Computed values

crystal; symmetry; system; functional; remark; result; measured
cubic ordered Hf0.75Zr0.25C; Pm-3m, No. 221; -; PET-OMAD-S (machine-learned potential); -; "G_VRH 152.9 GPa; Hill-averaged Young's modulus 373.3 GPa; maximum zone-centre vibrational frequency of the computational cell 554.0 cm-1; enthalpy of mixing ΔH_mix from the Fm-3m end members ZrC and HfC 3.421 meV atom⁻¹; Poisson's ratio (Hill) 0.221; speed of sound (longitudinal, polycrystalline) 6.139 km/s"; -
tetragonal ordered Sc0.5In0.5N; P4/nmm, No. 129; +1.5% biaxial strain in the (001) plane; hybrid DFT (HSE06); -; calculated band gap 1.56 eV; -
rhombohedral FeNaO3; R-3, No. 148; -; DFT (LDA); -; formation energy from the elements -1.61 eV per atom; -
tetragonal SnSrN2; I-42d, No. 122; -; DFT-PBEsol; doubtful: the cell is unstable against strain in DFT; "C11 226.7 GPa; C12 66.18 GPa; C13 67.90 GPa; C33 75.12 GPa; C44 48.83 GPa"; -
hexagonal ZnAuNd2Si2; P-6m2, No. 187; -; PET-OMat-S (machine-learned potential); -; cell volume per atom 22.0 Å³/atom; -
tetragonal PbLaO2Br; I4mm, No. 107; -; DFT-PBEsol; -; "mean high-frequency relative permittivity 5.170; directionally averaged long-wavelength refractive index 2.274; birefringence n∥ − n⊥ relative to the optic axis -0.092"; -
cubic ordered RbCl0.25Br0.75; Pm-3m, No. 221; -2.4% uniaxial strain along [110]; hybrid DFT (HSE06); -; cell volume per atom 40.8 Å³/atom; -
tetragonal SrLiSb; P4/nmm, No. 129; -; PET-OMat-S (machine-learned potential); -; "lowest zone-center optical phonon frequency (negative if imaginary) 73.48 cm-1; directionally averaged lattice thermal conductivity κL at 300 K 5.424 W/m·K; in-plane (⊥ c) lattice thermal conductivity at 300 K 6.069 W/m·K; lattice thermal conductivity parallel to c (300 K) 4.135 W/m·K; lattice thermal conductivity (κxx + κyy + κzz)/3 at 300 K with one isotope per element 5.583 W/m·K"; -
MgMoN2; P63/mmc; +2.4% biaxial strain in the (11-20) plane; hybrid DFT (HSE06); -; calculated direct band gap 2.302 eV; -
trigonal ReVP2; P-3m1, No. 164; -; PBEsol+DMFT; -; "largest screened d-shell local moment in the paramagnetic phase 0.200 μB; largest unscreened (instantaneous) d-shell local moment 1.823 μB; quasiparticle mass enhancement 1.158"; -
cubic Co3Si; Fm-3m, No. 225; -; MACE-MPA-0 (machine-learned potential); -; lowest zone-center optical phonon frequency (negative if imaginary) 192.7 cm-1; -
rhombohedral Be3CdTe4; R3m, No. 160; -; DFT (r2SCAN); -; "ρ 5.285 g cm⁻³; average distance from each atom to its closest neighbor 2.485 angstrom; cell parameter a 4.135 angstrom; unit-cell edge length c 41.38 angstrom; Be-site bond length averaged over the 4 nearest neighbours 2.493 angstrom"; -
tetragonal Rb2SF4Br2; I4/mmm, No. 139; on the lattice of Rb2SeF4Br2; DFT-PBEsol; -; "lowest zone-center optical phonon frequency (negative if imaginary) 36.23 cm-1; mean high-frequency relative permittivity 3.397; directionally averaged long-wavelength refractive index 1.843"; -
tetragonal Al2SSe2; I41md, No. 109; -; DFT-PBEsol; -; calculated direct band gap 2.474 eV; -
monoclinic AuKCsP; P21/m, No. 11; -; hybrid DFT (HSE06); -; calculated band gap 1.34 eV; -
hexagonal yttrium dialuminide (YAl2); P6/mmm, No. 191; +1% biaxial strain in the (0001) plane; hybrid DFT (HSE06); -; cell volume per atom 21.2 Å³/atom; -
tetragonal Ru5Ta; P4/mmm, No. 123; -; DFT-PBEsol; -; out-of-plane (c-axis) ρλ product 11.70 10⁻¹⁶ Ω m²; -
AuAg3; I4/mmm; -3% biaxial strain in the (001) plane, other dimensions held; r²SCAN+D3(BJ)-ATM; -; "N(E) within ~0.2 eV of EF 0.238 states/eV per atom; Fermi-surface average of vF 13.83 10⁵ m/s; energy relative to the unstrained structure 27.87 meV atom⁻¹; average of the two in-plane principal stresses (tension taken as positive) -9.452 GPa"; -
In4AsP3; Pm-3m; -2% uniaxial strain along [110]; hybrid DFT (HSE06); -; calculated band gap 0.00 eV; -
rhombohedral NiSrF6; R-3m, No. 166; -; hybrid DFT (HSE06); -; cell volume per atom 12.4 Å³/atom; volume = 12.02 Å³/atom (diffraction)
tetragonal Be4HgS5; I-4m2, No. 119; -3% uniaxial strain along [110]; DFT (r2SCAN); -; average lateral strain 0.958 %; -
trigonal PtSn2S6; P-3m1, No. 164; -; SCAN+rVV10; -; calculated direct band gap 1.941 eV; -
Fr2MnI4Cl2; I4/mmm; -; DFT (r2SCAN); -; "ρ 4.919 g cm⁻³; average distance from each atom to its closest neighbor 2.871 angstrom; cell parameter a 7.872 angstrom; unit-cell edge length c 11.76 angstrom; average nearest-neighbor distance for chlorine atoms 2.274 angstrom; average nearest-neighbor distance for iodine atoms 2.758 angstrom"; -
Cd2Mn2SeTe3; P3m1; on the lattice of Cd2Zn2SeTe3; DFT-PBEsol; -; "N(E) within ~0.2 eV of EF 0.234 states/eV per atom; spin polarization around the Fermi energy -81.45 %; max. atomic spin moment ms 4.345 μB"; -